1. CoPd5 [R32, rhombohedral]: GGA-PBEsol lattice constant a 4.687 Å, lattice constant c 13.32 Å
2. CaInO2Cl [C2/m, monoclinic], Ga_In, site fraction 1/6: r²SCAN lattice constant a 10.90 Å, b 3.947 Å, lattice constant c 8.498 Å, doped-site bond distance d_avg, averaged over the 5 nearest neighbours 1.959 Å, change in average atomic volume -2.072 %
3. GaAl2N2P [P3m1, trigonal], Pb_Al (site 3 of 4), site fraction 1/16: r²SCAN lattice constant a 3.367 Å, lattice constant c 16.89 Å, doped-site bond distance d_avg, averaged over the 3 nearest neighbours 2.384 Å, change in average atomic volume 2.282 %
4. chromium disilicide [Fddd, orthorhombic]: r²SCAN lattice constant a 4.350 Å, b 7.592 Å, lattice constant c 8.413 Å, mass per unit volume 5.173 g/cm3, average nearest-neighbor distance ⟨dNN⟩ 2.449 Å, minimum distance between any two atoms 2.449 Å; vs experimental value: CrSi2 (C40, P6222): density = 4.91 g/cm³
5. MgCd3Zn2O6 [R3, rhombohedral]: r²SCAN lattice constant a 5.858 Å, lattice constant c 16.88 Å
6. LaPd2Al2 [P4/nmm, tetragonal], Ag_Pd (4-fold site), site fraction 1/16: r²SCAN lattice constant a 4.431 Å, lattice constant c 10.10 Å, doped-site bond distance d_avg, averaged over the 4 nearest neighbours 2.601 Å, change in average atomic volume 0.498 %
7. MnGa [R-3m], Cr substituting for Mn (site 1 of 3), 1 in 13: r²SCAN (remark: doubtful) lattice constant a 12.80 Å, lattice constant c 7.925 Å, doped-site bond distance d_avg, averaged over the 12 nearest neighbours 2.604 Å, change in average atomic volume 1.236 %
8. hexagonal InGaO3, Al_Ga, dopant: Al, 12.5%: HSE lattice constant a 3.308 Å, lattice constant c 12.02 Å, doped-site bond distance d_avg, averaged over the 5 nearest neighbours 1.878 Å, change in average atomic volume -0.725 %
9. chalcopyrite CdSnP2 [I-42d]: GGA-PBEsol lattice constant a 5.892 Å, lattice constant c 11.54 Å; vs experimental value: a = 5.9, c = 11.52 Å
10. ZrTa2MoC3 [Cm]: r²SCAN lattice constant a 5.425 Å, b 3.133 Å, lattice constant c 10.46 Å, mass per unit volume 11.10 g/cm3, average nearest-neighbor distance ⟨dNN⟩ 2.199 Å, average nearest-neighbor distance around Zr (CN = 6) 2.307 Å
11. La2CoSi [R3m, rhombohedral], Gd_La (site 1 of 2), site fraction 1/14: GGA-PBEsol lattice constant a 4.032 Å, lattice constant c 22.52 Å, doped-site bond distance d_avg, averaged over the 6 nearest neighbours 2.899 Å, change in average atomic volume -0.898 %
12. cubic titanium disulfide [Fd-3m, cubic], Se_S, dopant: Se, 3.12%: r²SCAN lattice constant a 9.822 Å, doped-site bond distance d_avg, averaged over the 3 nearest neighbours 2.556 Å, change in average atomic volume 0.279 %
13. V5Se4 [I4/m, tetragonal], Si_V (12-fold site), dopant: Si, 10%: r²SCAN lattice constant a 9.579 Å, lattice constant c 3.395 Å, doped-site bond distance d_avg, averaged over the 12 nearest neighbours 2.569 Å, change in average atomic volume 8.628 %
14. Ga3Al5As8 [Pm, monoclinic]: r²SCAN lattice constant a 8.025 Å, b 4.016 Å, lattice constant c 11.34 Å
15. Cs2TcBr6, (110)-oriented slab, approximately 11 Å thick, indexed in the unit cell of the ordered structure: GGA-PBEsol lattice constant a 7.415 Å, b 10.49 Å, average nearest-neighbor distance ⟨dNN⟩ 2.747 Å, thickness d from the bottommost to the topmost atom 10.81 Å
16. Au3Ag2Sn2 [C2/m, monoclinic], In_Ag, site fraction 1/8: GGA-PBEsol lattice constant a 12.03 Å, b 3.622 Å, lattice constant c 6.752 Å, doped-site bond distance d_avg, averaged over the 12 nearest neighbours 3.130 Å, change in average atomic volume 3.582 %
17. MgLu2Ge2 [P4/mbm, tetragonal], Si_Ge, site fraction 1/12: r²SCAN lattice constant a 7.101 Å, lattice constant c 4.127 Å, doped-site bond distance d_avg, averaged over the 9 nearest neighbours 2.856 Å, change in average atomic volume -0.278 %
18. chalcopyrite AgAlS2 [I-42d], Fe substituting for Al, 10% Fe: HSE lattice constant a 5.737 Å, lattice constant c 10.42 Å, doped-site bond distance d_avg, averaged over the 4 nearest neighbours 2.286 Å, change in average atomic volume 0.144 %
19. BaMo3Se3 [P63/m, hexagonal]: r²SCAN lattice constant a 9.037 Å, lattice constant c 4.498 Å, mass per unit volume 6.913 g/cm3, average nearest-neighbor distance ⟨dNN⟩ 2.759 Å, minimum distance between any two atoms 2.632 Å; vs experimental value: a = 9.07, c = 4.31 Å
20. IrTe6Br3 [R-3c]: r2SCAN+rVV10 lattice constant a 14.80 Å, lattice constant c 9.845 Å; vs experimental value: a = 14.624, c = 9.848 Å (X-ray cell quoted from ICSD 423673)
21. Pd12CuIn3 [P4/mmm, tetragonal]: r²SCAN lattice constant a 4.005 Å, lattice constant c 15.48 Å
22. HfZr3S6Se2 [P2/m], V substituting for Zr (site 3 of 3), 1 in 6: r2SCAN+D3(BJ) lattice constant a 6.325 Å, b 3.647 Å, lattice constant c 11.90 Å, doped-site bond distance d_avg, averaged over the 6 nearest neighbours 2.484 Å, change in average atomic volume -2.414 %
23. manganese tetraphosphide [Cc, monoclinic], Sn_P (site 8 of 8), site fraction 1/32: r²SCAN (remark: doubtful) lattice constant a 5.137 Å, b 10.57 Å, lattice constant c 10.99 Å, doped-site bond distance d_avg, averaged over the 4 nearest neighbours 2.436 Å, change in average atomic volume 2.621 %
24. In2GaAl3Sb6 [P1, triclinic], Pb_Al (site 1 of 2), site fraction 1/9: r²SCAN lattice constant a 6.348 Å, b 7.763 Å, lattice constant c 8.945 Å, doped-site bond distance d_avg, averaged over the 4 nearest neighbours 2.965 Å, change in average atomic volume 2.337 %